compound & space group & method & result & experimental value \\
\hline
3R-MoS2 & R3m & r2SCAN+rVV10 & electron effective mass for density of states calculations 4.5 m_0; effective conduction band density of states (300 K) 2.4e+20 cm^-3; CB1–CB2 separation 0.71 eV; hole effective mass m$_{p}$* 0.75 m_0; m$_{h}$* (DOS) 0.75 m_0; effective density of states in the valence band at 300 K 1.6e+19 cm^-3 & MoS2 (2H, P63/mmc): hole mass = 0.8 m_e (in the basal plane, 20 K, ARPES) \\
orthorhombic Cs$_{2}$Nb$_{4}$O$_{11}$ & #74 & DFT-r2SCAN & electron effective mass for density of states calculations 3.5 m_0; effective conduction band density of states (300 K) 1.6e+20 cm^-3; CB1–CB2 separation 0.00 eV; hole effective mass m$_{p}$* 9.1 m_0; m$_{h}$* (DOS) 12 m_0; effective density of states in the valence band at 300 K 1.1e+21 cm^-3 & - \\
KHSi2O5 & Pnma & DFT-r2SCAN & electron effective mass for density of states calculations 0.51 m_0; effective conduction band density of states (300 K) 9.1e+18 cm^-3; CB1–CB2 separation 0.87 eV; hole effective mass m$_{p}$* 17 m_0; m$_{h}$* (DOS) 23 m_0; effective density of states in the valence band at 300 K 2.7e+21 cm^-3 & - \\
cubic GaAl$_{3}$As$_{4}$ & #215 & DFT-r2SCAN & electron effective mass for density of states calculations 0.16 m_0; effective conduction band density of states (300 K) 1.6e+18 cm^-3; CB1–CB2 separation 1.00 eV; hole effective mass m$_{p}$* 0.47 m_0; m$_{h}$* (DOS) 1.9 m_0; effective density of states in the valence band at 300 K 6.3e+19 cm^-3 & - \\
Na4BiNp3S8 & R-3m & DFT-r2SCAN & electron effective mass for density of states calculations 1.0 m_0; effective conduction band density of states (300 K) 2.7e+19 cm^-3; energy of the next same-spin conduction band above the lowest conduction band 0.00 eV; E$_{CBM}$(opposite spin) − E$_{CBM}$ 0.13 eV; hole effective mass m$_{p}$* 1.8 m_0; m$_{h}$* (DOS) 4.4 m_0 & - \\
SnSeS & P63mc & r2SCAN+rVV10 & electron effective mass for density of states calculations 0.82 m_0; effective conduction band density of states (300 K) 1.9e+19 cm^-3; CB1–CB2 separation 0.33 eV; hole effective mass m$_{p}$* 1.5 m_0; m$_{h}$* (DOS) 5.9 m_0; effective density of states in the valence band at 300 K 3.6e+20 cm^-3 & - \\
Tl2USnTe4 & P2/m & r2SCAN+rVV10 & electron effective mass for density of states calculations 6.4 m_0; effective conduction band density of states (300 K) 4.1e+20 cm^-3; energy of the next same-spin conduction band above the lowest conduction band 0.19 eV; hole effective mass m$_{p}$* 0.34 m_0; m$_{h}$* (DOS) 0.50 m_0; effective density of states in the valence band at 300 K 9e+18 cm^-3 & - \\
monoclinic NaNpWO$_{4}$(SO$_{4}$) & #5 & DFT-r2SCAN & electron effective mass for density of states calculations 4.8 m_0; effective conduction band density of states (300 K) 2.6e+20 cm^-3; energy of the next same-spin conduction band above the lowest conduction band 0.11 eV; m$_{h}$* (DOS) 23 m_0; effective density of states in the valence band at 300 K 2.7e+21 cm^-3; valence-band separation E$_{v1}$ − E$_{v2}$ within the VBM spin channel 0.04 eV & - \\
LiGaBr4 & P21/c & r2SCAN+rVV10 & electron effective mass for density of states calculations 0.60 m_0; effective conduction band density of states (300 K) 1.2e+19 cm^-3; CB1–CB2 separation 0.21 eV; hole effective mass m$_{p}$* 4.5 m_0; m$_{h}$* (DOS) 7.4 m_0; effective density of states in the valence band at 300 K 5.1e+20 cm^-3 & - \\
rhombohedral Ba$_{2}$NH & #166 & DFT-r2SCAN & electron effective mass for density of states calculations 2.0 m_0; effective conduction band density of states (300 K) 6.9e+19 cm^-3; CB1–CB2 separation 1.14 eV; hole effective mass m$_{p}$* 1.3 m_0; m$_{h}$* (DOS) 6.3 m_0; effective density of states in the valence band at 300 K 3.9e+20 cm^-3 & - \\
rhombohedral Ag$_{3}$VSe$_{3}$S & #160 & r2SCAN+rVV10 & electron effective mass for density of states calculations 12 m_0; effective conduction band density of states (300 K) 1e+21 cm^-3; CB1–CB2 separation 0.00 eV; hole effective mass m$_{p}$* 0.83 m_0; m$_{h}$* (DOS) 0.88 m_0; effective density of states in the valence band at 300 K 2.1e+19 cm^-3 & - \\
hexagonal CsRbNaAs & #186 & r2SCAN+rVV10 & electron effective mass for density of states calculations 0.17 m_0; effective conduction band density of states (300 K) 1.8e+18 cm^-3; CB1–CB2 separation 1.67 eV; hole effective mass m$_{p}$* 3.9 m_0; m$_{h}$* (DOS) 14 m_0; effective density of states in the valence band at 300 K 1.3e+21 cm^-3 & - \\
rhombohedral Nb$_{3}$W(PO$_{4}$)$_{6}$ & #146 & r2SCAN+U & electron effective mass for density of states calculations 6.1 m_0; effective conduction band density of states (300 K) 3.8e+20 cm^-3; energy of the next same-spin conduction band above the lowest conduction band 0.00 eV; E$_{CBM}$(opposite spin) − E$_{CBM}$ 0.04 eV; hole effective mass m$_{p}$* 42 m_0; m$_{h}$* (DOS) 14 m_0 & - \\
Tl3MgCd2F9 & P-3m1 & DFT-r2SCAN & electron effective mass for density of states calculations 1.2 m_0; effective conduction band density of states (300 K) 3.5e+19 cm^-3; CB1–CB2 separation 0.80 eV; hole effective mass m$_{p}$* 2.3 m_0; m$_{h}$* (DOS) 14 m_0; effective density of states in the valence band at 300 K 1.4e+21 cm^-3 & - \\
tetragonal Cu$_{2}$InGaTe$_{4}$ & #121 & r2SCAN+rVV10 & electron effective mass for density of states calculations 0.27 m_0; effective conduction band density of states (300 K) 3.6e+18 cm^-3; CB1–CB2 separation 1.30 eV; hole effective mass m$_{p}$* 0.46 m_0; m$_{h}$* (DOS) 1.1 m_0; effective density of states in the valence band at 300 K 3e+19 cm^-3 & - \\
monoclinic Na$_{4}$Be$_{3}$O$_{5}$ & #15 & DFT-r2SCAN & electron effective mass for density of states calculations 0.50 m_0; effective conduction band density of states (300 K) 8.9e+18 cm^-3; CB1–CB2 separation 2.39 eV; hole effective mass m$_{p}$* 5.9 m_0; m$_{h}$* (DOS) 7.8 m_0; effective density of states in the valence band at 300 K 5.5e+20 cm^-3 & - \\
monoclinic Zn$_{2}$Se$_{3}$O$_{8}$ & #15 & DFT-r2SCAN & electron effective mass for density of states calculations 3.9 m_0; effective conduction band density of states (300 K) 1.9e+20 cm^-3; CB1–CB2 separation 0.42 eV; hole effective mass m$_{p}$* 8.1 m_0; m$_{h}$* (DOS) 14 m_0; effective density of states in the valence band at 300 K 1.4e+21 cm^-3 & - \\
rhombohedral La$_{3}$O$_{3}$S & #148 & DFT-r2SCAN & electron effective mass for density of states calculations 1.3 m_0; effective conduction band density of states (300 K) 3.7e+19 cm^-3; CB1–CB2 separation 0.04 eV; hole effective mass m$_{p}$* 4.1 m_0; m$_{h}$* (DOS) 9.5 m_0; effective density of states in the valence band at 300 K 7.3e+20 cm^-3 & - \\
orthorhombic LaScO$_{2}$Te & #63 & DFT-r2SCAN & electron effective mass for density of states calculations 3.3 m_0; effective conduction band density of states (300 K) 1.5e+20 cm^-3; CB1–CB2 separation 0.19 eV; hole effective mass m$_{p}$* 0.53 m_0; m$_{h}$* (DOS) 2.8 m_0; effective density of states in the valence band at 300 K 1.2e+20 cm^-3 & - \\
triclinic C$_{6}$H$_{6}$I$_{2}$N$_{2}$O & #2 & r2SCAN+rVV10 & electron effective mass for density of states calculations 6.3 m_0; effective conduction band density of states (300 K) 3.9e+20 cm^-3; CB1–CB2 separation 0.12 eV; hole effective mass m$_{p}$* 4.8 m_0; m$_{h}$* (DOS) 9.6 m_0; effective density of states in the valence band at 300 K 7.5e+20 cm^-3 & - \\
hexagonal LiCe$_{3}$SiS$_{7}$ & #173 & DFT-r2SCAN & electron effective mass for density of states calculations 7.9 m_0; effective conduction band density of states (300 K) 5.6e+20 cm^-3; energy of the next same-spin conduction band above the lowest conduction band 0.00 eV; E$_{CBM}$(opposite spin) − E$_{CBM}$ 0.26 eV; m$_{h}$* (DOS) 27 m_0; effective density of states in the valence band at 300 K 3.5e+21 cm^-3 & - \\
orthorhombic FrCoTiOF$_{5}$ & #74 & r2SCAN+U & electron effective mass for density of states calculations 7.9 m_0; effective conduction band density of states (300 K) 5.6e+20 cm^-3; energy of the next same-spin conduction band above the lowest conduction band 0.00 eV; hole effective mass m$_{p}$* 36 m_0; m$_{h}$* (DOS) 23 m_0; effective density of states in the valence band at 300 K 2.7e+21 cm^-3 & - \\
triclinic C$_{16}$H$_{13}$ClN$_{2}$S & #2 & r2SCAN+rVV10 & electron effective mass for density of states calculations 12 m_0; effective conduction band density of states (300 K) 1e+21 cm^-3; CB1–CB2 separation 0.09 eV; hole effective mass m$_{p}$* 7.5 m_0; m$_{h}$* (DOS) 5.5 m_0; effective density of states in the valence band at 300 K 3.2e+20 cm^-3 & - \\
orthorhombic GaAsO$_{4}$ & #20 & DFT-r2SCAN & electron effective mass for density of states calculations 0.46 m_0; effective conduction band density of states (300 K) 7.9e+18 cm^-3; CB1–CB2 separation 2.58 eV; hole effective mass m$_{p}$* 6.0 m_0; m$_{h}$* (DOS) 5.9 m_0; effective density of states in the valence band at 300 K 3.6e+20 cm^-3 & - \\